DFT-r2SCAN gives WO3 (Pm-3m) a mean atomic volume of 14 Å³/atom. In the lab, WO3 (P21/c) shows a volume of 13.22 Å³/atom (diffraction).

CHGNet 0.3.0 (machine-learned potential) predicts that orthorhombic zirconium(IV) oxide (Pbcn, orthorhombic) has a mean atomic volume of 13 Å³/atom. When ZrO2 (P21/c) is measured, the volume is 11.70 Å³/atom (diffraction).